DFT results

Formula, Space group, Method, Remark, Energy of formation [eV/atom], experimental value
trigonal tin hafnium titanium oxide SnHfTi2O8, P3m1, MS2, doubtful: it includes the strain energy of another functional's geometry, -2.7, -
nitratine (sodium nitrate), -, MACE-MPA-0+D3(BJ) (machine-learned potential), -, -1.2, formation enthalpy -467.85 kJ/mol (298 K)
tetragonal Ti-Ag compound TiAg, P4/nmm, r²SCAN, -, -0.1, "formation enthalpy -3.199 kJ/mol (powder, direct synthesis calorimetry)"
monoclinic Ga4SSeTe2, Cm, PBE+D3(BJ), -, -0.5, -
trigonal lead tin selenide Pb2SnSe3, P-3m1, r²SCAN+rVV10, -, -0.6, -
tetragonal CsAuCl3 perovskite, I4/mmm, GGA-PBEsol, -, -1.1, -
TiP2O7, P21, GGA-PBE, -, -2.5, -
Na4Ag4Se2TeS, I4mm, r²SCAN, doubtful: it includes the strain energy of another functional's geometry, -0.7, -
monoclinic cobalt nickel silicide Co3Ni2Si10, C2/m, GGA-PBEsol, -, -0.6, -
orthorhombic barium strontium hafnium oxide BaSrHf2O6, Imm2, GGA-PBEsol, -, -3.4, -
orthorhombic strontium copper oxide Sr2Cu3O5, Immm, GGA-PBEsol, -, -1.5, -
cubic Ni-Co-Al compound NiCoAl, F-43m, MACE-MPA-0 (machine-learned potential), -, 0.0, -